Calculated properties

formula  space group  case  method  remark  result  observed
Ba2 Cl2 Te1  P3̄m1  -  DFT (PBEsol)  without LO-TO splitting  highest-frequency Γ mode without LO–TO splitting 161 1/cm  -
ICl3  P-1  at 4 GPa  r²SCAN+D4  -  calculated smallest direct gap 1.677 eV  -
iridium cobalt nickel silicide (IrCoNi₂Si₂)  P4mm  on the lattice of IrPdNi2Si2  DFT (r2SCAN)  doubtful: the run may have ended in a false, metastable or unconverged electronic or spin state  softest optical mode frequency at q = 0 (negative if unstable) -483.9 1/cm  -
bismuth antimonide  R3m  -  DFT (r2SCAN)  -  highest Γ-point phonon frequency of the simulation cell 137.9 1/cm; mixing energy relative to Bi and Sb in the R3̄m structure -10.54 meV atom⁻¹  -
osmium antimonide (OsSb₄)  C222₁  -  PET-OMat-S (machine-learned potential)  -  Hill shear modulus 39.44 GPa; VRH Young's modulus 102.4 GPa; Poisson's ratio (Hill) 0.298; longitudinal acoustic velocity (polycrystalline average) 3.999 km/s; polycrystalline transverse sound velocity 2.146 km/s; elastic-constant Debye temperature TD 240.0 K  -
iron rhodium silicide (FeRhSi₂)  P4/mmm  -  MACE-MPA-0 (machine-learned potential)  -  volume 11.7 Å^3/atom  -
chalcopyrite AIS  I4̄2d  +1% uniaxial strain along [100]  DFT (PBEsol)  without LO-TO splitting  highest-frequency Γ mode without LO–TO splitting 311 1/cm  -
beryllium zinc telluride (BeZn₃Te₄)  R3m  -  TASK  -  calculated Eg 2.91 eV  -
ordered Sn₀.₃Si₀.₇  I4̄m2  -1.5% uniaxial strain along [110]  DFT (PBEsol)  doubtful: the average over energy may be far from the value at the Fermi level itself, and can even change the other way  density of states N(E) averaged over approximately EF ± 0.2 eV 0.159 states/eV per atom  -
CaAg2In  Fm-3m  at 3 GPa  DFT (PBEsol)  -  softest optical mode frequency at q = 0 (negative if unstable) 80.39 1/cm  -
intermetallic RuRh₃Al₄  P4/mmm  -  hybrid DFT (HSE06)  -  density of states N(E) averaged over approximately EF ± 0.2 eV 0.145 states/eV per atom  -
SrSi2-type barium silicide  -  -  DFT (LDA)  -  volume 24.1 Å^3/atom  BaSi2 (P-3m1): volume = 25.20 Å³/atom (diffraction)
ordered ZnSe₀.₇₅Te₀.₂₅  Cm  -  EV93  -  me* 0.15 m_e  -
antifluorite dimagnesium silicide  -  +1.5% biaxial strain in the (110) plane  hybrid DFT (HSE06)  -  density 1.954 g/cc; average distance from each atom to its closest neighbor 2.750 Å; minimum distance from Si to its nearest neighbors 2.750 Å; longest center-to-vertex distance in the Si coordination polyhedron 2.783 Å; strain component in the direction normal to (110) -0.589 %  unstrained Mg2Si (fluorite, Fm-3m): density = 1.94 g/cm³ (293 K)
H1 Li1 O3 Y2  Immm  -  DFT (PBEsol)  -  density 5.475 g/cc; average distance from each atom to its closest neighbor 1.979 Å; unit-cell edge length a 3.320 Å; b-axis lattice constant 3.552 Å; lattice constant c 12.03 Å; average of the 9 shortest interatomic distances from the Y site 2.406 Å  -
lanthanum titanium aluminum carbide (LaTi₂AlC)  P4/mmm  -  PBEsol+DMFT  -  calculated Eg 0.00 eV  -